TiP (titanium phosphide) (P-6m2, #187); PBEsol; net magnetic moment μ 0.35 μB per atom
CaHgNi<sub>4</sub> (F-43m, #216); r2SCAN; net magnetic moment μ 0.24 μB per atom
SrCuCl4 (I4/mcm); TASK (remark: not the ground state); net magnetic moment μ 0.17 μB per atom
hexagonal Fe<sub>3</sub>Sn, applied [11-20]–[0001] shear of +1.8%; r2SCAN; net magnetic moment μ 2.00 μB per atom; vs lab value: unstrained Fe3Sn (P63/mmc): saturation moment per atom = 1.7 μB (single crystal, 2 K, SQUID magnetometry)
Bi₂CeLi₃ (P3̄m1), biaxially strained by +1.5% in the (101̄0) plane, cell otherwise fixed; r2SCAN; net magnetic moment μ 0.17 μB per atom
FeO (iron(II) oxide) (Cmc2<sub>1</sub>, #36), with the lattice vectors of CoO; PBEsol; net magnetic moment μ 0.00 μB per atom
VPd<sub>3</sub>Au<sub>2</sub> (Cmmm, #65); BEEF-vdW (remark: not the ground state); net magnetic moment μ 0.34 μB per atom
HfVS<sub>2</sub>Te<sub>2</sub> (P-3m1, #164); LDA; net magnetic moment μ 0.21 μB per atom
MgMnSn (P4/nmm, #129); AM05; net magnetic moment μ 0.82 μB per atom
VSe (P63/mmc), -2% uniaxial strain along [0001]; r2SCAN (remark: not the ground state); net magnetic moment μ 1.49 μB per atom
V<sub>2</sub>PtS<sub>4</sub>Se<sub>2</sub> (P3m1, #156); LDA; net magnetic moment μ 0.21 μB per atom
Sr<sub>2</sub>CrNbO<sub>6</sub> (C2/m, #12), uniaxial [010] strain of +3%, laterally clamped; r2SCAN+rVV10 (remark: not the ground state); net magnetic moment μ 0.30 μB per atom
Ba<sub>2</sub>SrRuO<sub>6</sub> (R-3, #148); SCAN+rVV10 (remark: not the ground state); net magnetic moment μ 0.20 μB per atom
MgNdCo₂P₂ (P3̄m1); BEEF-vdW; net magnetic moment μ 0.57 μB per atom
CuF<sub>3</sub> (copper(III) fluoride) (C2/m, #12); r2SCAN+D3(BJ); net magnetic moment μ 0.50 μB per atom
PtFe<sub>3</sub> (R-3m, #166); HSE06; net magnetic moment μ 2.33 μB per atom; vs lab value: PtFe3 (Cu3Au (L1_2) type, ordered, Pm-3m): saturation moment per atom = 2.2 μB (extrapolated to 0 K, magnetization)